When tetragonal ordered BeSn<sub>0.5</sub>Ge<sub>0.5</sub>Sb<sub>2</sub> in I-4, #82 is calculated with HSE, the computed band gap is 0.56 eV.
We ran r²SCAN on rhombohedral V<sub>3</sub>NiS<sub>6</sub> in R-3, #148 and found that its volume is 17.0 Å³/atom.
When pyrite-type GeN<sub>2</sub> in Pa-3, #205 (-0.5% biaxial strain parallel to (001)) is calculated with PET-OMAD-S (machine-learned potential), the volume is 8.5 Å³/atom.
When orthorhombic B<sub>5</sub>PN<sub>2</sub>Sb<sub>2</sub> in Imm2, #44 is calculated with PET-OMAD-S (machine-learned potential), the lowest optical phonon at the zone centre (negative if imaginary) is -130.9 cm⁻¹.
When orthorhombic Hf<sub>3</sub>Cr<sub>2</sub>In<sub>3</sub> in Immm, #71 (nonmagnetic calculation) is calculated with optB88-vdW, the density of states within about 0.4 eV of the Fermi level is 1.136 states/eV per atom.
When C5H12Se4 in I-4 is calculated with r2SCAN+rVV10, the computed smallest direct gap is 3.866 eV.
We ran GGA-PBEsol on cubic IrAg in Pm-3m, #221 and found that its formation energy is 0.80 eV/atom.
We ran SOGGA on cubic NbPt<sub>3</sub> in Pm-3m, #221 and found that its computed band gap is 0.00 eV.
We ran r²SCAN on orthorhombic Cs<sub>2</sub>Rh<sub>2</sub>NiS<sub>4</sub> in Cmcm, #63 and found that its density is 4.746 g/cm³, its mean distance to the nearest neighbour is 2.538 Å, its lattice constant a is 14.91 Å, its lattice constant b is 10.28 Å and its lattice constant c is 6.009 Å.
We ran mTASK on cubic perovskite AgTaO<sub>3</sub> (lattice parameters set to KTaO<sub>3</sub> values) and found that its mean electron effective mass is 0.45 m_e.
When rhombohedral CdS in R3m, #160 (pressure: 3 GPa) is calculated with Stillinger-Weber (force field), the volume is 23.7 Å³/atom. Experiment gives CdS (F-43m) at ambient pressure a volume of 24.81 Å³/atom (diffraction).
We ran B1WC on SnGeSe2 in C2/m (+2% uniaxial strain along [0001]) and found that its computed band gap is 0.38 eV.
When trigonal HgBe<sub>7</sub>S<sub>6</sub>Se<sub>2</sub> in P3m1, #156 is calculated with PET-OMat-S (machine-learned potential), the formation energy is -0.82 eV/atom.
When rhombohedral MnFeCo<sub>4</sub>Ga<sub>2</sub> in R3m, #160 (+1.2% biaxial strain parallel to (11-20)) is calculated with r²SCAN, the volume is 11.7 Å³/atom.
We ran HSE06+D3 on triclinic C<sub>3</sub>H<sub>3</sub>N<sub>7</sub>O<sub>3</sub> in P-1, #2 and found that its volume is 11.0 Å³/atom. When it is measured, the volume is 10.86 Å³/atom (150 K, diffraction).
We ran PET-OMat-S (machine-learned potential) on Ta8Co2AlGa in P422 (-1% biaxial strain in the (001) plane) and found that its energy relative to the unstrained cell is 3.456 meV/atom and its mean in-plane stress, positive in tension is -3.463 GPa.